Simulation summary

compound, space group, functional, result, observed
ε-TeI4, -, PBE0, lattice constant a 18.292 Å; c lattice constant 12.170 Å, "a = 16.12, c = 11.2 Å (tetragonal, X-ray diffraction)"
YCl3, C2/m, SCAN, lattice constant a 6.920 Å; unit-cell parameter b 11.913 Å; c lattice constant 6.502 Å; angle β between lattice vectors a and c 110.16 deg, "a = 6.92, b = 11.94, c = 6.44 Å (diffraction, on the paper's own axes)"
Rb(H2SeO3)(HSeO3), P212121, PBE0, lattice constant a 6.029 Å; unit-cell parameter b 6.462 Å; c lattice constant 18.080 Å, "a = 5.899, b = 6.243, c = 17.909 Å (diffraction, on the paper's own axes)"
europium iron garnet (Eu3Fe5O12), -, r2SCAN, lattice constant a 12.479 Å, a = 12.498 Å (garnet)
fcc Ni, -, vdW-DF-cx, lattice constant a 3.473 Å, a = 3.524 Å (cubic)
tungsten boride W5B21, P63/m, PBE, lattice constant a 8.998 Å; c lattice constant 6.364 Å, -
NaGe3P3, Pmc21, rVV10, lattice constant a 3.688 Å; unit-cell parameter b 8.352 Å; c lattice constant 10.496 Å, "a = 3.628, b = 8.407, c = 10.332 Å (93 K, diffraction, on the paper's own axes)"
CdI2-type HfTe2, -, PBE0, lattice constant a 4.002 Å; c lattice constant 7.155 Å, "a = 3.951, c = 6.659 Å (CdI2 type)"